DFT results

Formula & Space group & Case & Method & Result & expt. \\
\hline
beta-As2Te3 & R-3m & temperature: 600, doping: 20 & r2SCAN meta-GGA & two-signed Seebeck coefficient at 600 K 20 μV/K & - \\
Li2CaIr2 & I4/mmm & - & r2SCAN meta-GGA & highest vibration at Γ, without the longitudinal shift 476 cm⁻¹; lowest optical vibration -60 cm⁻¹ & - \\
ZrNiSiH & P3m1 & - & GGA-PBEsol & phonon-limited resistivity at 300 K 34.0 μΩ cm & - \\
VOBr2 & Immm & - & r²SCAN+rVV10 & density 4.54 g/cm³; energy above competing phases 29 meV/atom; cohesive energy 4.30 eV/atom & - \\
CaMg(TeO3)2 & R-3 & - & r2SCAN meta-GGA & net magnetic moment 0.00 μB/atom & - \\
YH3 & I4/mmm & - & r2SCAN meta-GGA & density 4.45 g/cm³; cohesive energy 3.41 eV/atom; states at Fermi level 0.057 per eV per atom & YH3 (hexagonal close-packed): density 3.946 g/cm³ (X-ray density) \\
Hf7O10F8 & Pc & - & HSE06 hybrid DFT & calculated least direct gap 5.81 eV; calculated band gap with spin-orbit coupling 5.81 eV; density 8.07 g/cm³; energy above competing phases 20 meV/atom & - \\
NaNbWO6 & R3 & - & r2SCAN meta-GGA & static dielectric constant 41.2 & - \\
Li3CaHg2 & P6/mmm & - & GGA-PBEsol & calculated band gap 0.00 eV & - \\
LuMgNiIn4 & P4/mmm & - & phonons alone in r²SCAN, at 300 K & mean free path of electrons at 300 K in r2SCAN 14.7 nm & - \\
CuNbCl6 & R-3 & - & r2SCAN meta-GGA & net magnetic moment 0.00 μB/atom & - \\
(H3O)Ge2HBr2 & R3m & - & r²SCAN+rVV10, averaged at 300 K & mean hole mass 0.57 mₑ & - \\
NbP5O15 & C2 & - & r2SCAN meta-GGA & formation energy -2.28 eV/atom & - \\
IrBeSi & P4/nmm & - & r2SCAN meta-GGA & density 10.40 g/cm³; cohesive energy 5.65 eV/atom; states at Fermi level 0.312 per eV per atom & - \\
YbAuCd & P-62m & - & PET-OMat, quasi-harmonic to first order (on a structure that the potential relaxed and DFT didn't) & thermal expansion along a at 300 K by a learned potential 18.2 10⁻⁶/K; thermal expansion along b at 300 K by a learned potential 18.2 10⁻⁶/K; thermal expansion along c at 300 K by a learned potential 3.3 10⁻⁶/K & - \\
CaCuH3 & Pm-3m & - & GGA-PBEsol & net magnetic moment 0.00 μB/atom & - \\
SrTa2O6 & P4/mmm & - & r2SCAN meta-GGA & formation energy -3.27 eV/atom & - \\
La2NBr2Cl & Ibam & - & HSE06 hybrid DFT & calculated band gap 4.21 eV & - \\
BiSbO3 & P2_1/c & - & r²SCAN+rVV10 & net magnetic moment 0.00 μB/atom & - \\
ZrSnS2 & P6_3/mmc & - & r2SCAN meta-GGA & density 4.73 g/cm³; energy above competing phases 111 meV/atom; cohesive energy 4.95 eV/atom; states at Fermi level 0.50 per eV per atom & - \\
Ba2ZrSe4 & P42/ncm & - & r²SCAN+rVV10 & formation energy -2.05 eV/atom & - \\
SrHgO2 & R-3m & - & r²SCAN+rVV10 & net magnetic moment 0.00 μB/atom & - \\
half-Heusler LiZnP & - & - & r2SCAN meta-GGA & volume 15.5 Å³/atom & volume 16.08 Å³/atom (diffraction) \\
SrCdBi2 & I4/mmm & - & r²SCAN+rVV10 & net magnetic moment 0.00 μB/atom & - \\
HfGe2O6 & R3 & - & the Bethe-Salpeter equation (on r²SCAN's bands) & binding energy of the lowest singlet exciton by the Bethe-Salpeter equation 0.886 eV; height of the first bright exciton above the lowest singlet 0.000 meV; total oscillator strength of the first bright exciton 0.53 per nm³; height of the lowest singlet exciton above the lowest triplet 105.3 meV & - \\
shandite-type Pd3Pb2S2 & - & - & r²SCAN+rVV10 & share of sunlight that a flat surface absorbs 49 %; plasmonic quality −ε1/ε2 at 1064 nm 0.00; reflectance at 1064 nm 53 %; transmittance of daylight through a film 10 nm thick 28 %; contrast of the reflectance between polarisations at 1064 nm 9 points; ratio of the second-greatest to the greatest of the three principal plasma energies 0.82 & - \\
Hg2SnCl6 & C2/m & - & r²SCAN+rVV10 & energy above competing phases 15 meV/atom & - \\
Cs3LaI4Br2 & P4_2/m & - & r2SCAN meta-GGA & electronic permittivity 3.21 & - \\
NbRh & P4/mmm & - & r2SCAN meta-GGA & net magnetic moment 0.00 μB/atom & - \\
BaGaH5 & F-43m & - & r2SCAN meta-GGA & formation energy -0.32 eV/atom & - \\
Mg2NiPd & Fm-3m & wavelength: 633, thickness: 10 & GGA-PBEsol & least plasma energy over polarisations 6.62 eV; reflectance at 633 nm 66 %; plasmonic quality −ε1/ε2 at 633 nm 0.73; lightness L* 82; redness a* 6; yellowness b* 3 & - \\
CaMgSi2N4 & I-4 & - & HSE06 hybrid DFT & calculated band gap 5.05 eV & - \\